Computed values

We ran SevenNet-0 (machine-learned potential) on PbCuAsS4 (I-4) (I-4 order with 33% unlike pairs) and found that its volume is 24.1 Å³/atom.

We ran r2SCAN meta-GGA on Co4Pt5In (P4/mmm) and found that its volume is 14.2 Å³/atom.

When PbCaSn2O6 (lead calcium tin oxide) (P4/mmm) is calculated with SCAN+rVV10, the volume is 13.2 Å³/atom.

When Ga4Al2AsSb5 (C2) (+0.5% biaxial strain in the (001) plane) is calculated with HSE06 hybrid DFT, the volume is 28.1 Å³/atom.

We ran PET-MAD-S 1.6 (machine-learned potential) on intermetallic Zr4PtIn2Ga (P4/mmm) and found that its volume is 20.3 Å³/atom.

When Ga4P2AsSb (P3m1) (-1.5% biaxial strain in the (0001) plane) is calculated with GFN1-xTB (tight binding), the volume is 23.8 Å³/atom.

When intermetallic ReNiSn (F-43m) is calculated with DFT (PBEsol), the volume is 16.7 Å³/atom.

We ran DFT (PBEsol) on ordered YP0.2As0.8 (Immm) and found that its volume is 23.4 Å³/atom.

When intermetallic LiCa5Cd5Sn (Imm2) is calculated with MACE-MPA-0 (machine-learned potential), the volume is 27.2 Å³/atom.

Measurements on CuSrSeF (P4/nmm) find a volume of 18.25 Å³/atom (diffraction). When CuSrSeF (P4/nmm) is calculated with PBEsol+D3(BJ), the volume is 16.9 Å³/atom.

When unstrained Cu2BaS2 (Pnma) is measured, the volume is 19.51 Å³/atom (diffraction). When β-Cu2BaS2 (ε_[110] = +0.75%, uniaxial) is calculated with DFT (PBEsol), the volume is 18.6 Å³/atom.

We ran DFT (PBEsol) on intermetallic Ag2Cu3 (R-3m) and found that its volume is 13.7 Å³/atom.

In the lab, unstrained VSr2O4 (I4/mmm) shows a volume of 13.22 Å³/atom (diffraction). We ran DFT (PBEsol) on K2NiF4-type VSr2O4 (under biaxial strain of +1.5% in the (001) plane) and found that its volume is 13.1 Å³/atom.

When MnFe14Al (Cmmm) is calculated with MACE-MPA-0 (machine-learned potential), the volume is 11.8 Å³/atom.

When Ga2NSb (P3m1) (external pressure of 5 GPa) is calculated with DFT (PBEsol), the volume is 17.1 Å³/atom.

When CuSn2Sb3 (Cc) (at 1 GPa) is calculated with PET-OMat-S (machine-learned potential), the volume is 32.0 Å³/atom.